[r²SCAN] scheelite-type BaWO4 (space group I41/a), started as I41/a (remark: without LO-TO splitting): highest Γ-point phonon frequency = 934 1/cm [measured: highest zone-centre phonon 924 cm⁻¹ (scheelite, tetragonal, powder, Raman)]
[GGA-PBEsol] LuInOS (space group Cmme) (remark: without LO-TO splitting): highest Γ-point phonon frequency = 523 1/cm
[PET-OMat-S (machine-learned potential)] LiTlTiF6 (space group P312) (remark: without LO-TO splitting): highest Γ-point phonon frequency = 566 1/cm
[HSE] SrAuCuGe2 (space group I-4m2), biaxially strained by +2.25% in the (001) plane (remark: without LO-TO splitting): highest Γ-point phonon frequency = 220 1/cm
[HSE] SrTiPt2Sn (space group I-4m2) (remark: without LO-TO splitting): highest Γ-point phonon frequency = 225 1/cm
[PET-MAD-S 1.6 (machine-learned potential)] Hg5Cu (space group P4/mmm) (remark: without LO-TO splitting): highest Γ-point phonon frequency = 137 1/cm
[r2SCAN+rVV10] SnBrI (space group C2/m) (remark: without LO-TO splitting): highest Γ-point phonon frequency = 145 1/cm
[HSE] BaMg2Cu2 (space group I4/mmm) (remark: without LO-TO splitting): highest Γ-point phonon frequency = 222 1/cm
[EAM (force field)] L12 PdCu3 (space group Pm-3m), under an applied pressure of 3 GPa (remark: without LO-TO splitting): highest Γ-point phonon frequency = 265 1/cm
[PET-OMAD-S (machine-learned potential)] KLaSeTe (space group R3m) (remark: without LO-TO splitting): highest Γ-point phonon frequency = 144 1/cm
[PET-OMat-S (machine-learned potential)] Ti2MoSn (space group P4/mmm) (remark: without LO-TO splitting): highest Γ-point phonon frequency = 270 1/cm
[PET-OMAD-S (machine-learned potential)] Y3CuZn2 (space group P-3m1) (remark: without LO-TO splitting): highest Γ-point phonon frequency = 161 1/cm
[GGA-PBEsol] CsCl-type iron monosilicide, biaxially strained by +2% in the (001) plane (remark: without LO-TO splitting): highest Γ-point phonon frequency = 303 1/cm [measured: unstrained FeSi (cubic B20, P213): highest zone-centre phonon 454 cm⁻¹ (single crystal, 4 K, far-infrared reflectivity)]
[PET-OMat-S (machine-learned potential)] GeSb2Se2Te2 (space group R-3m), biaxially strained by -1% in the (10-10) plane (remark: without LO-TO splitting): highest Γ-point phonon frequency = 176 1/cm
[GGA-PBEsol] silver oxide (space group Fm-3m) (remark: without LO-TO splitting): highest Γ-point phonon frequency = 109 1/cm [measured: Ag2O (Pn-3m): highest zone-centre phonon 540 cm⁻¹ (powder, 300 K, far-infrared absorption)]
[PET-OMat-S (machine-learned potential)] Ba4SiGeO8 (space group Pmn2_1) (remark: without LO-TO splitting): highest Γ-point phonon frequency = 871 1/cm
[r²SCAN] TaPd2Ni (space group P4/mmm), biaxially strained by -2.4% in the (001) plane (remark: without LO-TO splitting): highest Γ-point phonon frequency = 248 1/cm
[SevenNet-l3i5 (machine-learned potential)] TiGe (space group Imm2), same cell size and shape as SnGe (remark: without LO-TO splitting): highest Γ-point phonon frequency = 279 1/cm
[SevenNet-l3i5 (machine-learned potential)] Sr2ZnTe2F2 (space group P-4m2) (remark: without LO-TO splitting): highest Γ-point phonon frequency = 257 1/cm
[SevenNet-0+D3(BJ) (machine-learned potential)] TaAs (space group I41md), +0.5% uniaxial strain along [001] (remark: without LO-TO splitting): highest Γ-point phonon frequency = 227 1/cm [measured: TaAs (I41md): highest zone-centre phonon 261 cm⁻¹ (at room temperature, by polarised Raman scattering, on a single crystal)]
[HSE] InGa2N2As (space group P3m1) (remark: without LO-TO splitting): highest Γ-point phonon frequency = 657 1/cm
[GGA-PBEsol] magnesium telluromolybdate (space group P312) (remark: without LO-TO splitting): highest Γ-point phonon frequency = 706 1/cm
[GGA-PBEsol] HfZrN2 (space group I4_1/amd) (remark: without LO-TO splitting): highest Γ-point phonon frequency = 522 1/cm
[GGA-PBEsol] Rb2CsTeH (space group P4/mmm) (remark: without LO-TO splitting): highest Γ-point phonon frequency = 695 1/cm